Relaxed structures from a DFT study of interstitial Au in GeO2 (P3121)

They can include metastable forms and reference structures, such as a clean host or a free molecule. Learned potentials proposed many of the starting structures, and made any amorphous part.

A periodic cell (AuGe24O48, charge +3), relaxed in r2SCAN with forces of up to 0.20 eV/Å left:
73
Lattice="-4.9875 -8.6387 0 -9.9751 0 0 0 0 -11.3487" pbc="T T T"
Ge -11.069 -1.937 -11.336
Ge -8.572 -6.261 -11.217
Ge -5.991 -2.147 -11.241
O -9.243 -4.71 -10.801
O -4.575 -4.58 -10.798
O -1.746 -0.378 -10.83
O -6.461 -0.526 -10.568
O -13.198 -7.318 -10.414
O -11.333 -3.008 -9.953
O -8.829 -7.405 -9.913
O -6.473 -3.043 -9.806
Ge -10.281 -4.303 -9.417
Ge -2.802 -0.129 -9.438
Ge -5.463 -4.385 -9.257
Ge -7.74 -0.09 -9.327
O -11.255 -5.698 -8.956
O -3.871 -1.452 -8.988
O -6.443 -5.787 -8.889
O -8.891 -1.309 -8.911
O -6.831 -8.412 -7.991
O -4.328 -4.054 -7.965
O -9.292 -3.955 -7.999
O -11.81 -8.243 -7.939
Ge -3.673 -2.465 -7.55
Ge -6.225 -6.849 -7.475
Ge -11.157 -6.667 -7.487
Ge -8.656 -2.399 -7.495
O -4.51 -6.96 -7.096
O -1.986 -2.692 -7.089
O -6.982 -2.694 -7.05
O -9.516 -6.969 -6.898
O -12.011 -5.956 -6.134
O -4.458 -1.733 -6.148
O -9.488 -1.643 -6.133
O -6.972 -6.164 -6.019
Ge -3.714 -6.24 -5.681
Ge -6.13 -1.98 -5.668
Ge -1.205 -1.895 -5.735
Ge -8.664 -6.146 -5.615
O -6.829 -0.405 -5.305
O -4.318 -4.677 -5.15
O -1.9 -0.326 -5.248
O -9.134 -4.539 -5.135
O -13.844 -7.325 -4.286
O -11.321 -2.853 -4.243
O -6.298 -2.936 -4.189
O -8.914 -7.29 -4.059
Ge -7.811 -0.04 -3.895
Ge -10.19 -4.098 -3.767
Ge -2.775 -0.12 -3.76
Ge -5.297 -4.309 -3.737
O -11.104 -5.581 -3.419
O -6.402 -5.616 -3.304
O -3.888 -1.358 -3.228
O -8.802 -1.283 -3.175
Ge -10.336 -7.026 -2.864
O -11.526 -8.28 -2.682
O -6.832 -8.294 -2.353
O -4.254 -4.034 -2.29
O -9.193 -3.906 -2.333
Ge -6.185 -6.714 -1.956
Ge -3.577 -2.448 -1.855
Ge -8.542 -2.358 -1.796
O -4.514 -6.903 -1.441
O -6.854 -2.587 -1.353
O -1.876 -2.592 -1.443
O -9.699 -7.078 -1.148
O -12.02 -5.53 -0.651
O -7.01 -6.011 -0.562
O -4.359 -1.782 -0.412
O -9.365 -1.701 -0.38
Ge -3.755 -5.831 -0.297
Au -11.458 -7.316 -0.062

A periodic cell (AuGe24O48, charge +1), relaxed in r2SCAN:
73
Lattice="-4.9875 -8.6387 0 -9.9751 0 0 0 0 -11.3487" pbc="T T T"
Ge -13.665 -6.434 -11.303
Ge -8.577 -6.246 -11.317
Ge -6.124 -1.97 -11.333
Ge -1.011 -1.736 -11.247
O -9.233 -4.674 -10.854
O -4.216 -4.819 -10.836
O -6.752 -0.406 -10.84
O -1.692 -0.201 -10.788
O -13.821 -7.441 -9.888
O -8.816 -7.291 -9.915
O -6.264 -3.048 -9.95
O -11.176 -2.844 -9.877
Ge -7.754 -8.591 -9.388
Ge -5.224 -4.37 -9.44
Ge -10.214 -4.273 -9.43
Ge -7.715 -0.077 -9.399
O -6.257 -5.707 -8.959
O -11.297 -5.598 -9
O -3.74 -1.361 -8.992
O -8.745 -1.414 -8.927
O -11.671 -8.261 -8.053
O -4.2 -3.976 -8.061
O -6.764 -8.276 -7.969
O -9.201 -4.011 -8.015
Ge -11.079 -6.667 -7.596
Ge -3.565 -2.407 -7.573
Ge -6.067 -6.722 -7.525
Ge -8.571 -2.449 -7.503
O -9.4 -6.904 -7.118
O -6.881 -2.671 -7.078
O -1.902 -2.661 -7.059
O -4.398 -6.977 -7.04
O -11.885 -5.987 -6.18
O -4.387 -1.692 -6.182
O -6.889 -5.982 -6.149
O -9.396 -1.746 -6.113
Ge -13.545 -6.249 -5.659
Ge -8.578 -6.206 -5.724
Ge -6.06 -1.934 -5.701
Ge -11.077 -1.98 -5.639
O -6.746 -0.374 -5.26
O -4.208 -4.68 -5.176
O -9.198 -4.641 -5.206
O -1.693 -0.387 -5.177
O -8.76 -7.253 -4.309
O -6.259 -2.95 -4.268
O -13.714 -7.296 -4.24
O -11.301 -3.048 -4.236
Ge -7.718 -8.579 -3.832
Ge -10.22 -4.373 -3.799
Ge -5.223 -4.286 -3.79
Ge -7.744 -0.061 -3.845
O -11.18 -5.804 -3.356
O -6.258 -5.609 -3.274
O -8.798 -1.37 -3.326
O -3.844 -1.216 -3.334
O -11.661 -8.449 -2.443
O -6.759 -8.247 -2.389
O -9.248 -3.971 -2.369
O -4.204 -3.842 -2.401
Ge -10.985 -6.912 -1.986
Ge -6.122 -6.689 -1.892
Ge -8.578 -2.404 -1.914
Ge -3.688 -2.228 -1.923
O -9.35 -7.002 -1.38
O -4.457 -7.022 -1.412
O -6.917 -2.669 -1.401
O -1.948 -2.333 -1.363
Au -11.814 -4.335 -0.931
O -11.922 -6.338 -0.508
O -6.914 -5.988 -0.476
O -4.453 -1.654 -0.46
O -9.354 -1.636 -0.51

A periodic cell (AuGe24O48, charge -1), relaxed in r2SCAN:
73
Lattice="-4.9875 -8.6387 0 -9.9751 0 0 0 0 -11.3487" pbc="T T T"
Ge -8.642 -6.271 -11.329
Ge -6.284 -2.279 -11.342
Ge -1.213 -1.887 -11.299
Au -10.237 -7.969 -11.103
O -4.204 -4.692 -10.897
O -9.149 -4.59 -10.864
O -6.97 -0.716 -10.825
O -1.841 -0.328 -10.797
O -13.675 -7.283 -10.049
O -6.36 -3.219 -9.872
O -11.311 -2.985 -9.924
O -8.255 -6.836 -9.517
Ge -10.198 -4.295 -9.5
Ge -5.132 -4.414 -9.428
Ge -7.834 -0.032 -9.419
Ge -7.681 -8.465 -9.321
O -11.243 -5.642 -9.025
O -6.008 -5.793 -8.873
O -3.842 -1.133 -8.911
O -8.912 -1.288 -8.849
O -11.716 -8.264 -8.102
O -4.126 -3.88 -8.087
O -9.276 -3.948 -8.017
O -6.576 -8.408 -7.92
Ge -11.077 -6.684 -7.615
Ge -3.607 -2.28 -7.589
Ge -6.018 -6.807 -7.452
Ge -8.64 -2.4 -7.496
O -6.937 -2.572 -7.08
O -1.927 -2.506 -7.13
O -9.449 -6.988 -7.039
O -4.345 -7.046 -6.962
O -11.884 -5.923 -6.233
O -6.923 -6.049 -6.136
O -9.417 -1.753 -6.052
O -4.433 -1.699 -6.134
Ge -8.608 -6.273 -5.662
Ge -6.115 -1.908 -5.659
Ge -1.153 -1.909 -5.667
Ge -13.51 -6.216 -5.635
O -9.173 -4.683 -5.156
O -4.3 -4.681 -5.233
O -6.753 -0.341 -5.183
O -1.728 -0.356 -5.085
O -11.439 -3.078 -4.391
O -8.865 -7.404 -4.339
O -6.325 -2.996 -4.282
O -13.693 -7.216 -4.203
Ge -10.337 -4.349 -3.856
Ge -5.309 -4.361 -3.817
Ge -12.656 -8.553 -3.722
Ge -2.807 -0.009 -3.726
O -11.314 -5.734 -3.436
O -6.336 -5.692 -3.308
O -3.878 -1.324 -3.237
O -8.786 -1.189 -3.247
O -11.577 -8.237 -2.373
O -4.284 -4.004 -2.422
O -9.55 -3.757 -2.41
O -6.817 -8.267 -2.314
Ge -10.879 -6.633 -1.925
Ge -3.697 -2.439 -1.878
Ge -8.758 -2.31 -1.893
Ge -6.178 -6.688 -1.841
O -9.143 -6.28 -1.825
O -4.477 -6.979 -1.439
O -7.117 -2.802 -1.438
O -2.029 -2.557 -1.367
O -11.961 -5.782 -0.748
O -4.621 -1.927 -0.459
O -9.521 -1.612 -0.462
O -6.899 -6.01 -0.402
Ge -13.535 -6.229 -0.134

A periodic cell (AuGe24O48, atomic moments summing to 0.8 μB), relaxed in r2SCAN with forces of up to 0.17 eV/Å left:
73
Lattice="-4.9875 -8.6387 0 -9.9751 0 0 0 0 -11.3487" pbc="T T T"
Ge -1.178 -1.915 -11.323
Au -10.23 -7.897 -10.85
O -4.208 -4.693 -10.874
O -9.149 -4.573 -10.858
O -6.948 -0.629 -10.82
O -1.767 -0.339 -10.81
O -13.737 -7.288 -9.993
O -6.352 -3.161 -9.901
O -11.317 -3 -9.939
O -8.387 -6.994 -9.637
Ge -10.212 -4.296 -9.48
Ge -5.189 -4.406 -9.435
Ge -7.865 -0.032 -9.389
Ge -7.628 -8.566 -9.331
O -11.229 -5.669 -9.024
O -6.144 -5.763 -8.907
O -8.915 -1.325 -8.87
O -3.792 -1.216 -8.928
O -11.732 -8.271 -8.081
O -4.19 -3.929 -8.065
O -9.273 -3.963 -8.015
O -6.582 -8.364 -7.921
Ge -11.076 -6.697 -7.594
Ge -3.613 -2.344 -7.576
Ge -6.025 -6.756 -7.461
Ge -8.645 -2.41 -7.489
O -9.423 -6.975 -7.065
O -6.945 -2.587 -7.075
O -1.928 -2.543 -7.115
O -4.347 -6.982 -6.998
O -11.871 -5.942 -6.208
O -6.92 -6.008 -6.136
O -9.43 -1.712 -6.074
O -4.433 -1.707 -6.147
Ge -8.606 -6.246 -5.677
Ge -6.112 -1.918 -5.665
Ge -1.162 -1.872 -5.676
Ge -13.508 -6.217 -5.628
O -9.211 -4.661 -5.195
O -4.25 -4.668 -5.201
O -6.737 -0.347 -5.179
O -1.762 -0.315 -5.131
O -8.853 -7.332 -4.311
O -11.399 -2.989 -4.338
O -6.317 -2.993 -4.278
O -13.708 -7.253 -4.219
Ge -10.328 -4.3 -3.871
Ge -5.283 -4.337 -3.806
Ge -12.684 -8.602 -3.742
Ge -7.796 -8.615 -3.744
O -11.369 -5.646 -3.427
O -6.303 -5.684 -3.321
O -8.788 -1.256 -3.268
O -3.865 -1.3 -3.257
O -11.625 -8.239 -2.372
O -4.282 -3.974 -2.394
O -9.444 -3.864 -2.414
O -6.798 -8.261 -2.333
Ge -10.994 -6.622 -1.992
Ge -6.129 -6.695 -1.877
Ge -8.719 -2.365 -1.905
Ge -3.683 -2.402 -1.89
O -9.241 -6.494 -1.756
O -4.444 -6.975 -1.426
O -7.065 -2.775 -1.433
O -2.014 -2.576 -1.379
O -11.915 -5.922 -0.622
O -6.895 -5.973 -0.465
O -4.591 -1.816 -0.483
O -9.486 -1.659 -0.481
Ge -13.557 -6.246 -0.074
Ge -8.61 -6.196 -0.036
Ge -6.245 -2.192 -0.004

A periodic cell (AuGe24O48, charge +4, atomic moments summing to 0.9 μB), relaxed in r2SCAN with forces of up to 0.30 eV/Å left:
73
Lattice="-4.9875 -8.6387 0 -9.9751 0 0 0 0 -11.3487" pbc="T T T"
Ge -13.297 -6.183 -11.291
Ge -11.243 -2.355 -11.318
Ge -6.086 -1.935 -11.289
Ge -8.512 -6.436 -11.175
O -4.139 -4.696 -10.88
O -1.99 -0.751 -10.754
O -6.674 -0.361 -10.784
O -9.023 -4.825 -10.73
O -13.666 -7.317 -9.992
O -6.303 -3.108 -9.989
O -8.922 -7.531 -9.86
O -11.218 -3.273 -9.883
Ge -5.22 -4.389 -9.503
Ge -7.7 -0.052 -9.388
Ge -10.108 -4.547 -9.348
Ge -2.953 -0.202 -9.258
O -6.287 -5.777 -9.061
O -8.804 -1.385 -9.052
O -11.223 -5.84 -8.952
O -3.904 -1.594 -8.889
O -6.674 -8.391 -8.14
O -4.325 -4.165 -7.994
O -9.186 -4.04 -7.955
O -11.78 -8.362 -7.918
Ge -6.161 -6.806 -7.569
Ge -8.635 -2.403 -7.601
Ge -11.114 -6.799 -7.467
Ge -3.703 -2.605 -7.427
O -1.997 -2.782 -7.068
O -6.942 -2.554 -7.139
O -9.441 -6.962 -6.97
O -4.51 -7.026 -6.981
O -6.962 -5.968 -6.253
O -9.462 -1.673 -6.227
O -11.962 -6.002 -6.124
O -4.479 -1.733 -6.106
Ge -3.684 -6.067 -5.769
Ge -1.157 -1.942 -5.759
Ge -6.2 -1.796 -5.75
Ge -8.619 -6.147 -5.633
O -1.874 -0.36 -5.419
O -4.252 -4.493 -5.274
O -6.755 -0.18 -5.251
O -9.141 -4.551 -5.114
O -11.283 -2.86 -4.254
O -6.431 -2.785 -4.282
O -8.704 -7.198 -4.213
O -13.759 -7.11 -4.141
Ge -7.704 -8.609 -3.924
Ge -5.318 -4.077 -3.909
Ge -10.216 -4.165 -3.766
Ge -12.549 -8.509 -3.745
O -6.152 -5.584 -3.461
O -11.125 -5.599 -3.292
O -3.755 -1.173 -3.202
O -8.799 -0.993 -3.196
Ge -5.201 -6.947 -2.97
O -6.335 -8.264 -2.794
O -4.345 -3.872 -2.465
O -11.573 -8.16 -2.344
O -9.359 -3.697 -2.274
Ge -10.806 -6.629 -1.911
Ge -3.666 -2.358 -1.915
Ge -8.643 -2.157 -1.891
O -9.145 -6.935 -1.385
O -2.026 -2.842 -1.439
O -4.357 -7.036 -1.329
O -7.036 -2.483 -1.328
O -11.683 -5.931 -0.518
O -4.42 -1.727 -0.455
O -9.75 -1.417 -0.541
Au -5.67 -8.193 -0.282
O -6.665 -6.518 -0.004

A periodic cell (AuGe24O48, charge +4, atomic moments summing to 0.9 μB), relaxed in r2SCAN with forces of up to 0.23 eV/Å left:
73
Lattice="-4.9875 -8.6387 0 -9.9751 0 0 0 0 -11.3487" pbc="T T T"
Ge -13.482 -6.38 -11.325
Ge -8.317 -6.264 -11.268
Ge -10.864 -1.98 -11.263
Ge -5.873 -1.985 -11.274
O -6.665 -0.47 -10.859
O -1.697 -0.484 -10.886
O -4.089 -4.809 -10.76
O -9.029 -4.723 -10.792
O -13.811 -7.496 -9.999
O -8.71 -7.405 -9.967
O -11.221 -3.156 -10.026
O -6.171 -3.064 -9.91
Ge -10.161 -4.455 -9.466
Ge -5.292 -4.519 -9.532
Ge -7.837 -0.244 -9.545
Ge -2.792 -0.193 -9.532
O -11.255 -5.796 -9.109
O -6.424 -5.759 -9.05
O -3.829 -1.552 -9.066
O -8.887 -1.549 -9.001
O -11.858 -8.483 -8.106
O -6.902 -8.445 -8.032
O -4.269 -4.132 -7.959
O -9.321 -4.11 -7.945
Ge -11.133 -6.943 -7.804
Ge -6.443 -6.813 -7.617
Ge -8.688 -2.509 -7.517
Ge -3.679 -2.381 -7.528
O -9.615 -7.198 -6.994
O -4.764 -6.891 -7.034
O -7.009 -2.707 -7.028
O -2.057 -2.736 -6.961
O -12.215 -6 -6.59
Ge -3.965 -5.412 -6.643
O -7.22 -5.878 -6.327
O -4.552 -1.642 -6.217
O -9.492 -1.818 -6.099
Ge -8.806 -6.276 -5.715
Ge -6.216 -1.89 -5.684
Ge -1.206 -1.886 -5.649
O -9.956 -4.916 -5.306
O -6.836 -0.291 -5.262
O -4.137 -4.431 -5.231
O -1.803 -0.278 -5.247
Au -11.601 -5.821 -4.718
O -8.786 -7.17 -4.204
O -11.515 -2.881 -4.19
O -6.302 -2.886 -4.218
O -13.196 -6.809 -4.123
Ge -7.697 -8.494 -3.78
Ge -5.201 -4.196 -3.801
Ge -12.57 -8.482 -3.739
O -6.111 -5.622 -3.355
O -3.752 -1.173 -3.236
O -8.709 -1.017 -3.11
O -11.153 -5.353 -2.848
Ge -10.746 -3.579 -2.812
O -11.329 -8.208 -2.506
O -4.052 -3.881 -2.481
O -6.597 -8.214 -2.431
O -9.073 -3.65 -2.394
Ge -5.926 -6.666 -1.938
Ge -3.53 -2.3 -1.93
Ge -8.299 -2.155 -1.816
Ge -10.84 -6.772 -1.654
O -4.225 -6.927 -1.5
O -1.727 -2.675 -1.486
O -9.139 -6.881 -1.368
O -6.652 -2.572 -1.415
O -6.658 -6.008 -0.455
O -4.181 -1.758 -0.392
O -9.222 -1.621 -0.394
O -11.768 -6.133 -0.328

A periodic cell (AuGe24O48, charge +3), relaxed in r2SCAN with forces of up to 0.23 eV/Å left:
73
Lattice="-4.9875 -8.6387 0 -9.9751 0 0 0 0 -11.3487" pbc="T T T"
Ge -13.373 -6.379 -11.273
Ge -8.535 -6.428 -11.327
Ge -10.829 -2.052 -11.273
O -6.703 -0.566 -10.903
O -4.033 -4.81 -10.796
O -1.587 -0.516 -10.821
O -9.145 -4.884 -10.727
O -6.2 -3.189 -10.088
O -8.818 -7.573 -10.021
O -13.748 -7.54 -9.988
O -11.162 -3.131 -9.911
Ge -10.322 -4.599 -9.47
Ge -5.163 -4.483 -9.486
Ge -7.802 -0.31 -9.541
Ge -2.788 -0.266 -9.54
O -6.236 -5.841 -9.139
O -8.821 -1.682 -9.066
O -11.506 -5.806 -9.02
O -3.822 -1.594 -9.027
O -6.871 -8.46 -8.075
O -11.947 -8.504 -8.038
O -4.364 -4.113 -7.956
O -9.316 -4.252 -7.905
Ge -6.158 -6.909 -7.768
Ge -11.526 -6.867 -7.59
Ge -8.725 -2.511 -7.514
Ge -3.709 -2.529 -7.526
O -9.822 -6.995 -7.072
O -7.077 -2.787 -6.977
O -2.057 -2.757 -6.971
O -4.662 -7.095 -6.912
O -7.253 -5.918 -6.624
Ge -9.034 -5.575 -6.503
O -12.235 -5.925 -6.263
O -4.554 -1.768 -6.167
O -9.576 -1.675 -6.243
Ge -6.237 -1.88 -5.708
Ge -1.251 -1.899 -5.655
Ge -3.874 -6.177 -5.604
O -9.307 -4.396 -5.273
O -6.862 -0.284 -5.295
O -1.849 -0.29 -5.281
O -4.927 -4.817 -5.078
Au -6.672 -5.777 -4.731
O -8.37 -6.808 -4.376
O -13.816 -7.197 -4.167
O -11.326 -2.865 -4.167
O -6.543 -2.8 -4.195
Ge -12.73 -8.53 -3.802
Ge -7.717 -8.397 -3.849
Ge -10.254 -4.203 -3.758
O -11.189 -5.608 -3.302
O -8.765 -1.206 -3.216
O -3.754 -1.04 -3.206
Ge -5.646 -3.636 -2.979
O -6.249 -5.347 -2.841
O -11.58 -8.263 -2.49
O -6.545 -8.177 -2.525
O -9.045 -3.931 -2.492
O -4.026 -3.662 -2.399
Ge -8.459 -2.368 -1.952
Ge -10.953 -6.716 -1.939
Ge -3.29 -2.122 -1.878
Ge -5.939 -6.784 -1.688
O -6.655 -2.725 -1.566
O -9.254 -6.939 -1.508
O -4.241 -6.953 -1.381
O -1.659 -2.564 -1.427
O -11.708 -6.144 -0.441
O -9.129 -1.872 -0.398
O -4.216 -1.613 -0.445
O -6.824 -6.163 -0.323
Ge -5.856 -2.03 0

A periodic cell (AuGe24O48, charge +2, atomic moments summing to 0.9 μB), relaxed in r2SCAN with forces of up to 0.15 eV/Å left:
73
Lattice="-4.9875 -8.6387 0 -9.9751 0 0 0 0 -11.3487" pbc="T T T"
Ge -13.674 -6.537 -11.301
Ge -10.963 -1.759 -11.302
O -4.152 -4.886 -10.868
O -9.251 -4.763 -10.894
O -6.767 -0.451 -10.86
O -1.636 -0.259 -10.748
O -11.305 -3.154 -10.211
O -8.81 -7.355 -9.961
O -6.198 -3.084 -9.981
O -13.834 -7.513 -9.877
Ge -10.224 -4.407 -9.456
Ge -5.181 -4.425 -9.477
Ge -7.754 -8.635 -9.386
Ge -7.732 -0.163 -9.411
O -11.322 -5.705 -9.013
O -6.239 -5.742 -8.996
O -8.785 -1.5 -8.972
O -3.727 -1.422 -9.04
O -11.695 -8.36 -8.054
O -4.162 -4.039 -8.092
O -6.779 -8.294 -7.968
O -9.279 -4.044 -8.032
Ge -11.108 -6.764 -7.595
Ge -3.578 -2.451 -7.605
Ge -6.088 -6.733 -7.537
Ge -8.603 -2.497 -7.517
O -9.412 -6.946 -7.151
O -6.92 -2.752 -7.091
O -1.895 -2.64 -7.117
O -4.423 -6.994 -7.04
O -11.877 -6.073 -6.162
O -6.928 -5.98 -6.175
O -4.414 -1.732 -6.231
O -9.408 -1.761 -6.133
Ge -8.615 -6.226 -5.755
Ge -13.559 -6.267 -5.671
Ge -6.08 -1.989 -5.736
Ge -1.128 -1.941 -5.687
O -6.768 -0.422 -5.318
O -9.282 -4.676 -5.231
O -4.175 -4.682 -5.185
O -1.718 -0.345 -5.229
O -8.815 -7.239 -4.313
O -11.318 -2.993 -4.265
O -6.237 -2.972 -4.272
O -13.695 -7.296 -4.235
Ge -7.741 -8.56 -3.874
Ge -7.74 -0.081 -3.897
Ge -10.232 -4.298 -3.812
Ge -5.186 -4.297 -3.795
O -3.847 -1.227 -3.41
O -6.212 -5.629 -3.285
O -8.783 -1.373 -3.327
O -11.318 -5.554 -3.07
O -11.592 -8.457 -2.539
O -6.786 -8.266 -2.418
O -9.264 -3.946 -2.371
O -4.153 -3.844 -2.405
Ge -10.964 -6.948 -1.985
Ge -3.691 -2.195 -1.979
Ge -6.093 -6.73 -1.923
Ge -8.53 -2.405 -1.926
O -4.437 -7.106 -1.429
O -9.317 -7.017 -1.436
O -6.874 -2.694 -1.42
O -1.943 -2.368 -1.413
Au -11.854 -4.358 -0.947
O -11.922 -6.363 -0.513
O -6.87 -6.041 -0.49
O -9.321 -1.66 -0.511
O -4.427 -1.622 -0.502
Ge -8.535 -6.309 -0.001
Ge -6.082 -1.992 -0.002

A periodic cell (AuGe24O48, charge -1), relaxed in r2SCAN:
73
Lattice="-4.9875 -8.6387 0 -9.9751 0 0 0 0 -11.3487" pbc="T T T"
Ge -8.509 -6.141 -11.29
Ge -6.074 -1.959 -11.295
O -4.352 -4.723 -10.901
O -6.776 -0.401 -10.866
O -1.642 -0.387 -10.828
O -9.061 -4.572 -10.697
O -8.791 -7.353 -10.026
O -11.327 -3.043 -10.043
O -13.791 -7.306 -9.928
O -6.291 -2.975 -9.868
Ge -5.321 -4.391 -9.474
Ge -7.778 -0.017 -9.459
Ge -2.746 -0.024 -9.503
Ge -10.247 -4.288 -9.431
O -11.226 -5.701 -9.044
O -8.809 -1.353 -8.965
O -3.826 -1.333 -9.019
O -6.366 -5.679 -8.903
O -11.739 -8.285 -8.068
O -6.69 -8.311 -8.124
O -4.204 -4.066 -8.149
O -9.353 -3.916 -7.965
Ge -3.595 -2.481 -7.687
Ge -11.052 -6.725 -7.618
Ge -6.127 -6.764 -7.52
Ge -8.709 -2.349 -7.501
O -1.909 -2.674 -7.249
O -9.392 -6.961 -7.102
O -4.448 -7.015 -7.028
O -7.051 -2.663 -7.015
O -11.892 -5.984 -6.249
O -4.445 -1.986 -6.239
O -9.568 -1.578 -6.168
O -6.934 -6.074 -6.118
Ge -1.33 -1.812 -5.79
Ge -13.534 -6.272 -5.693
Ge -6.077 -2.083 -5.669
Ge -8.614 -6.329 -5.63
O -2.402 -0.442 -5.579
O -4.282 -4.772 -5.155
O -9.216 -4.708 -5.232
O -6.473 -0.413 -5.228
O -11.417 -3.028 -4.479
O -13.475 -7.323 -4.271
O -8.852 -7.318 -4.213
O -6.308 -3.098 -4.244
Ge -10.291 -4.246 -3.918
Ge -12.326 -8.572 -3.79
Ge -5.266 -4.43 -3.721
Ge -2.73 -0.01 -3.725
Au -0.441 -0.38 -3.477
O -11.347 -5.54 -3.342
O -8.377 -1.29 -3.281
O -3.896 -1.345 -3.332
O -6.306 -5.751 -3.231
O -9.29 -3.828 -2.515
O -4.235 -3.991 -2.358
O -11.465 -8.161 -2.326
O -7.561 -8.03 -1.898
Ge -11.093 -6.489 -1.876
Ge -8.509 -2.403 -1.891
Ge -3.647 -2.374 -1.94
Ge -6.275 -6.838 -1.808
O -1.958 -2.612 -1.466
O -4.549 -7.087 -1.377
O -9.448 -6.422 -1.384
O -6.88 -2.717 -1.333
O -12.049 -5.942 -0.509
O -9.406 -1.698 -0.543
O -4.414 -1.736 -0.467
O -6.83 -5.884 -0.383
Ge -11.092 -1.954 -0.068
Ge -3.727 -6.294 -0.033

A periodic cell (AuGe24O48, charge -1), relaxed in r2SCAN with forces of up to 0.11 eV/Å left:
73
Lattice="-4.9875 -8.6387 0 -9.9751 0 0 0 0 -11.3487" pbc="T T T"
Ge -8.578 -6.307 -11.308
O -4.254 -4.687 -10.948
O -6.753 -0.374 -10.914
O -1.661 -0.433 -10.765
O -9.166 -4.752 -10.73
O -11.475 -3.195 -10.157
O -8.832 -7.496 -10.033
O -13.725 -7.265 -9.964
O -6.274 -3.006 -9.972
Ge -12.676 -8.586 -9.469
Ge -10.385 -4.423 -9.479
Ge -5.276 -4.393 -9.539
Ge -2.745 -0.077 -9.42
O -11.457 -5.75 -9.071
O -6.286 -5.739 -9.042
O -8.82 -1.208 -9.001
O -3.816 -1.402 -8.943
O -11.604 -8.299 -8.105
O -4.271 -4.073 -8.113
O -6.77 -8.287 -8.008
O -9.783 -3.629 -8.046
Ge -10.885 -6.71 -7.638
Ge -6.115 -6.705 -7.556
O -9.23 -6.054 -7.639
Ge -3.693 -2.51 -7.577
Ge -8.841 -2.264 -7.601
O -4.425 -6.997 -7.127
O -7.217 -2.804 -7.139
O -2.082 -2.569 -6.931
O -11.845 -6.065 -6.256
O -6.879 -5.958 -6.169
O -4.723 -1.996 -6.212
O -9.542 -1.537 -6.15
Au -9.525 -8.4 -6.079
Ge -13.506 -6.302 -5.772
Ge -8.629 -6.257 -5.812
Ge -6.412 -2.246 -5.693
Ge -1.202 -1.864 -5.568
O -9.197 -4.622 -5.275
O -4.173 -4.734 -5.249
O -6.913 -0.629 -5.207
O -1.778 -0.291 -5.048
O -13.716 -7.315 -4.327
O -6.405 -3.236 -4.257
O -11.265 -3.001 -4.229
O -8.45 -6.817 -3.956
Ge -10.172 -4.346 -3.854
Ge -5.161 -4.418 -3.821
Ge -7.779 -0.042 -3.779
Ge -7.762 -8.394 -3.665
O -11.236 -5.668 -3.362
O -3.857 -1.129 -3.286
O -6.086 -5.766 -3.239
O -8.84 -1.325 -3.216
O -11.658 -8.285 -2.462
O -4.158 -3.867 -2.483
O -9.224 -4.002 -2.388
O -6.693 -8.318 -2.242
Ge -11.027 -6.712 -1.962
Ge -3.602 -2.28 -1.973
Ge -8.601 -2.446 -1.868
Ge -6.028 -6.757 -1.798
O -1.921 -2.509 -1.524
O -9.396 -6.985 -1.373
O -4.341 -7.001 -1.366
O -6.904 -2.63 -1.428
O -11.842 -5.979 -0.568
O -4.41 -1.713 -0.5
O -6.904 -6.018 -0.448
O -9.404 -1.823 -0.429
Ge -13.486 -6.229 -0.012
Ge -11.113 -1.996 -0.033
Ge -6.088 -1.936 -0.021

A periodic cell (AuGe24O48, charge +4, atomic moments summing to 0.9 μB), relaxed in r2SCAN with forces of up to 0.46 eV/Å left:
73
Lattice="-4.9875 -8.6387 0 -9.9751 0 0 0 0 -11.3487" pbc="T T T"
Ge -13.499 -6.29 -11.303
Ge -11.103 -2.037 -11.345
O -9.272 -4.771 -10.958
O -4.205 -4.707 -10.948
O -1.746 -0.455 -10.893
O -6.799 -0.399 -10.834
O -8.803 -7.411 -10.125
O -6.428 -3.134 -10.053
O -13.818 -7.338 -9.933
O -11.266 -3.078 -9.926
Ge -5.32 -4.426 -9.606
Ge -10.26 -4.463 -9.505
Ge -2.78 -0.078 -9.53
Ge -7.815 -0.05 -9.427
O -6.325 -5.781 -9.106
O -3.861 -1.405 -9.079
O -11.3 -5.78 -9.003
O -8.89 -1.385 -8.979
O -4.292 -4.101 -8.166
O -6.855 -8.333 -8.064
O -9.273 -4.08 -8.068
O -11.816 -8.371 -7.997
Ge -6.088 -6.787 -7.674
Ge -8.517 -2.543 -7.716
Ge -3.839 -2.499 -7.722
Ge -11.161 -6.796 -7.564
O -6.79 -2.689 -7.32
O -9.475 -7.089 -7.098
O -4.436 -7.033 -7.125
O -2.272 -2.249 -6.743
O -6.91 -6.081 -6.267
O -4.66 -1.637 -6.333
O -11.947 -6.01 -6.185
O -8.841 -1.898 -6.048
Ge -8.563 -6.353 -5.801
Ge -3.668 -6.225 -5.752
Ge -6.4 -1.917 -5.779
Au -2.97 -0.862 -5.558
O -4.314 -4.638 -5.327
O -6.668 -0.286 -5.169
O -9.129 -4.889 -5.077
O -1.183 -0.254 -4.998
Ge -10.07 -1.629 -4.829
O -8.61 -7.767 -4.562
O -6.426 -2.964 -4.366
O -13.812 -7.271 -4.305
O -11.048 -2.995 -4.313
Ge -5.335 -4.274 -3.927
Ge -12.687 -8.513 -3.81
Ge -10.209 -4.456 -3.769
O -6.289 -5.651 -3.373
O -8.855 -1.288 -3.41
O -11.273 -5.768 -3.307
O -3.889 -1.18 -2.997
Ge -8.356 -8.164 -2.794
O -4.283 -3.952 -2.537
O -11.714 -8.329 -2.357
O -9.174 -4.022 -2.407
O -6.718 -8.125 -2.241
Ge -11.134 -6.747 -1.853
Ge -5.908 -6.566 -1.919
Ge -8.616 -2.442 -1.907
Ge -3.67 -2.507 -1.784
O -9.296 -7.029 -1.619
O -4.254 -6.903 -1.46
O -6.919 -2.513 -1.531
O -1.977 -2.741 -1.389
O -6.82 -5.861 -0.557
O -9.461 -1.716 -0.567
O -11.777 -6.083 -0.386
O -4.48 -1.78 -0.397
Ge -8.428 -6.243 -0.015
Ge -6.194 -1.958 -0.004
